| compound | symmetry | system | functional | remark | result | experiment |
|---|---|---|---|---|---|---|
| h-iron(II,III) oxide | Cmcm, no. 63 | - | r2SCAN+U | - | shear modulus μ 80 GPa; Young's modulus E 211 GPa | Fe3O4 (magnetite, Fd-3m): Young's modulus = 230.8 GPa (isotropic mean value for mineral); Fe3O4 (magnetite, inverse spinel, Fd-3m): shear modulus = 60.3 GPa (single crystal, Voigt-Reuss-Hill average from single-crystal constants, GHz ultrasonic interferometry) |
| hexagonal niobium vanadium boride Nb$_2$VB$_6$ | P6/mmm, no. 191 | - | DFT (r2SCAN) | - | incompressibility 295 GPa | - |
| orthorhombic gadolinium zirconium oxide Gd$_2$ZrO$_5$ | Cmcm, no. 63 | - | HSE06, on the structure from r2SCAN | - | HSE06 electronic dielectric constant 3.54 | - |
| orthorhombic AgPS | Pnma, no. 62 | - | strained cells' levels (r2SCAN, without spin-orbit coupling) | - | valence-band deformation potential 3.0 eV | - |
| Sn3Se4 | R-3m | - | HSE06+D3 | without scattering by electrons; metallic, and in good metals electrons carry most of the heat; the lattice part leaves out scattering by electrons, so may be too high | κ$_L$ along a at 300 K (HSE06, BTE) 2.68 W/mK; κ$_{ph}$,b (300 K, HSE06 BTE) 2.68 W/mK; lattice thermal conductivity along the c axis at 300 K (BTE, HSE06) 0.56 W/mK; lattice thermal conductivity (LTC) along the highest-LTC direction, HSE06-BTE, 300 K 2.68 W/mK; average isotopically pure lattice thermal conductivity at 300 K (BTE, HSE06) 2.00 W/mK | - |
| stillwellite-type NdSiBO$_5$ | P3$_1$, no. 144 | - | hybrid DFT (HSE06) | 4f levels left out | calculated band-gap energy 7.22 eV | - |
| La2ZnSb4 | P-4m2 | - | Ziman's formula (on r2SCAN's electron-phonon coupling, with PBEsol's spin-orbit correction) | - | temperature coefficient of resistivity (TCR) due to electron-phonon scattering at 300 K 0.344 % per K | - |
| orthorhombic scandium iron boride ScFeB$_4$ | Pbam, no. 55 | - | DFT (r2SCAN) | - | net magnetic moment μ 0.00 μ_B/atom | - |
| monoclinic zirconium tantalum carbide ZrTa$_5$C$_5$ | C2/m, no. 12 | - | DFT-PBEsol | - | shear modulus μ 183 GPa; Young's modulus E 453 GPa | - |
| cubic Tm$_3$Sb$_5$O$_{12}$ | I-43m, no. 217 | - | DFT (r2SCAN) | - | volume per atom 15.2 Å3/atom | - |
| orthorhombic intermetallic ZrWMo (110) | Imma, no. 74 | - | DFT (r2SCAN) | - | surface energy per unit area 3.04 J/m2 | - |
| Dy9Al5S21 | R3 | - | DFT (r2SCAN) | - | electronic part of the relative permittivity at the r²SCAN level 6.27 | - |
| cubic zinc indium sulfide ZnIn$_5$S$_8$ | F-43m, no. 216 | - | DFT (r2SCAN) | - | shear modulus μ 19 GPa; Young's modulus E 53 GPa | - |
| CuIn2Se4 | I-4 | - | r2SCAN with the coupling to phonons | - | r2SCAN Sommerfeld coefficient 15.59 mJ/(mol K²) | - |
| Ge3Te4 | R-3m | (01-15) surface | r2SCAN+D4 | - | surface energy per unit area 0.30 J/m2 | - |
| β-gold monoselenide | - | temperature: 300 | Boltzmann equation in PET-OMAD, on a structure that the potential relaxed and DFT didn't | without scattering by electrons | isotropic average of the lattice thermal conductivity κ$_l$ at 300 K from MLP-based BTE calculations 4.09 W/mK; κ$_{ph}$ at 300 K along the most thermally conductive direction, from the BTE using a machine learning potential (MLP) 7.06 W/mK; LTC in the most thermally resistive direction at 300 K from the phonon Boltzmann equation with MLIP force constants 1.26 W/mK; κ$_{ph}$ anisotropy ratio (max/min, 300 K, MLFF + BTE) 5.60; average lattice thermal conductivity without isotope scattering at 300 K from the Boltzmann transport equation with a machine-learned interatomic potential 4.15 W/mK; κ$_L$ along a at 300 K (MLIP, BTE) 1.43 W/mK | - |
| Cd3NpO6 | R-3 | - | DFT (r2SCAN) | - | shear modulus μ 32 GPa; Young's modulus E 87 GPa | - |
| 2H-TaLiS$_2$ | P6$_3$/mmc, no. 194 | - | r2SCAN+rVV10 | - | shear modulus μ 68 GPa; Young's modulus E 165 GPa | - |
| tetragonal cadmium indium aluminum telluride CdInAlTe$_4$ | I-4, no. 82 | temperature: 900, carriers: electrons, doping: 19 | DFT (r2SCAN) | - | best-to-worst-axis S²σ ratio at 900 K from AMSET, at the electron concentration that maximizes the best-axis S²σ 6.5; ZT at optimal n-type doping (T = 900 K, assumed κ$_L$) 0.78; electron deformation potential 1.1 eV; AMSET input high-frequency relative permittivity 7.9 | - |
| Ti3Al | P63/mmc | - | Meep, on r2SCAN | - | extinction ratio of the wire grid at 248 nm 22.5 dB; transmission of the wire grid at 248 nm 44 % | - |
| cubic antiperovskite AlLa$_3$N | - | - | r2SCAN+rVV10 | - | volume per atom 26.2 Å3/atom | - |
| 3R-copper indium oxide | - | - | r2SCAN+U | - | incompressibility 139 GPa | - |
| Na3Sn4S8 | P2/m | - | r2SCAN+rVV10 | - | plasma frequency for light polarized along a 0.70 eV; unscreened plasma frequency along b 2.50 eV; c-axis plasma energy ħω_p 0.84 eV; ħω_p (largest principal component) 2.50 eV | - |
| hexagonal intermetallic SrZn$_5$ | P6/mmm, no. 191 | - | DFT (r2SCAN) | - | volume per atom 18.2 Å3/atom | SrZn5 (Pnma): volume = 19.59 Å³/atom (diffraction) |
| pyrite-type NiAs2 | Pa-3 | - | DFT (r2SCAN) | - | net magnetic moment μ 0.00 μ_B/atom | - |
| orthorhombic BiSrO$_2$Cl | Cmcm, no. 63 | - | hybrid DFT (HSE06) | with a line 93% as strong at 179 cm⁻¹ | dominant Raman peak frequency from the HSE06 hybrid functional 560 cm-1 | - |
| Pb2As3O6Br | P21/m | gap: G0W0, wavelength: 248, period: 100, width: 30, height: 150 | r2SCAN+rVV10 with the gap of G0W0@r2SCAN, with independent particles | - | thin-film refractive index (n) at λ = 248 nm 2.48; thin-film extinction coefficient (k) at λ = 248 nm 0.01 | - |
| ScCu6Si2 | P-3m1 | - | DFT (r2SCAN) | - | crystallographic density D$_x$ 6.76 g/cc; formation energy with respect to competing phases 61 meV per atom; cohesive energy E$_c$ 4.32 eV atom⁻¹; DOS(E$_F$) 0.42 per eV per atom | - |
| orthorhombic intermetallic CuCd$_2$ | Fddd, no. 70 | - | anisotropic Eliashberg theory in r2SCAN | - | anisotropic Eliashberg T$_c$ (r2SCAN, with any spin-orbit correction) 0.0 K | - |
| cristobalite silica | P4$_1$2$_1$2, no. 92 | - | DFT (r2SCAN) | - | crystallographic density D$_x$ 2.32 g/cc; formation energy with respect to competing phases 7 meV per atom; cohesive energy E$_c$ 6.46 eV atom⁻¹ | density = 2.26 g/cm³ (cristobalite, X-ray density, phase in fly ash sintered at 1200 C, X-ray diffraction), cohesive energy = 1855.3 kJ/mol (α-cristobalite, 298 K, enthalpy of atomisation from thermochemical data) |
| rhombohedral intermetallic Mg$_4$Zr$_3$ | R-3m, no. 166 | - | DFT (r2SCAN) | - | incompressibility 57 GPa | - |
| monoclinic cesium mercury iodide Cs$_2$Hg$_3$I$_8$ | Cm, no. 8 | - | r2SCAN+rVV10 | - | total (electronic + ionic) dielectric constant 9.2 | - |